Benchmark for CsUV3O11 (P21/c)

Volume: calculated: r2SCAN+rVV10 14.41 Å³/atom | expt.: 14.70 Å³/atom (diffraction)